Simulation summary

Mn<sub>2</sub>RhO<sub>6</sub> (space group C2/m, No. 12) by LDA → volume per atom 9.7 A^3/atom
BaCa(CO<sub>3</sub>)<sub>2</sub> (space group R32, No. 155) by HSE06 → volume per atom 14.4 A^3/atom [observed: BaCa(CO3)2 (P21): volume = 13.45 Å³/atom (diffraction)]
Na<sub>2</sub>GeP<sub>2</sub>Se<sub>6</sub> (space group P312, No. 149) by r²SCAN+rVV10 → volume per atom 25.4 A^3/atom
FeS (space group P321, No. 150) by HSE06 → volume per atom 16.2 A^3/atom [observed: FeS (P-62c): volume = 15.10 Å³/atom (diffraction)]
I<sub>4</sub>O<sub>10</sub> (space group P-1, No. 2) by r²SCAN+D4 → volume per atom 17.0 A^3/atom
beta-TiCl3 (space group P63/mcm) by HSE06+D3 → volume per atom 23.5 A^3/atom [observed: volume = 24.77 Å³/atom (diffraction)]
Ca2VO4 (space group Fd-3m) by r2SCAN → volume per atom 13.2 A^3/atom
LiPd<sub>2</sub>F<sub>6</sub> (space group C2/c, No. 15) by r2SCAN → volume per atom 12.0 A^3/atom
CrRuRhSb (space group F-43m, No. 216) by r2SCAN → volume per atom 15.2 A^3/atom
Rb<sub>5</sub>K<sub>4</sub>I<sub>9</sub> (space group P4/m, No. 83) by r²SCAN+rVV10 → volume per atom 52.0 A^3/atom
NaOCN (space group P2<sub>1</sub>3, No. 198) by PBE → volume per atom 18.6 A^3/atom
V2TeSeI2 (space group Imm2) by r²SCAN+rVV10 → volume per atom 27.2 A^3/atom
LiV<sub>2</sub>O<sub>4</sub> (space group Imma, No. 74) by r²SCAN+U → volume per atom 10.2 A^3/atom [observed: LiV2O4 (Fd-3m): volume = 10.00 Å³/atom (295 K, diffraction)]
K<sub>2</sub>Ta<sub>3</sub>Se<sub>9</sub> (space group Cm, No. 8), spin polarization neglected by r2SCAN → volume per atom 30.6 A^3/atom
KTh<sub>2</sub>S<sub>4</sub>Cl (space group I4/mcm, No. 140) by HSE06+D3 → volume per atom 24.7 A^3/atom
EuYb<sub>2</sub>P<sub>2</sub> (space group P-3m1, No. 164) by r2SCAN → volume per atom 26.7 A^3/atom
PbFe<sub>2</sub>Si<sub>2</sub>O<sub>8</sub> (space group P-3, No. 147) by r²SCAN+U → volume per atom 14.8 A^3/atom
NiF<sub>2</sub> (space group P-31m, No. 162) by r²SCAN+rVV10 → volume per atom 10.6 A^3/atom [observed: NiF2 (P42/mnm): volume = 11.11 Å³/atom (diffraction)]
SrPb (space group P4/mmm, No. 123) by PBE → volume per atom 34.6 A^3/atom [observed: SrPb (Cmcm): volume = 35.66 Å³/atom (diffraction)]
BaB<sub>2</sub>O<sub>3</sub>F<sub>2</sub> (space group P6<sub>3</sub>cm, No. 185) by PBE → volume per atom 11.3 A^3/atom
GdCl3 (space group P63/mmc) by r2SCAN → volume per atom 22.6 A^3/atom [observed: GdCl3 (P63/m): volume = 24.09 Å³/atom (diffraction)]
Tl<sub>2</sub>PbSb<sub>2</sub>O<sub>5</sub> (space group Imm2, No. 44) by vdW-DF-cx → volume per atom 19.5 A^3/atom
rhombohedral BiAlO<sub>3</sub> by optB86b-vdW → volume per atom 11.1 A^3/atom
Lu<sub>2</sub>Hf<sub>3</sub>O<sub>9</sub> (space group P1, No. 1) by PBE → volume per atom 12.3 A^3/atom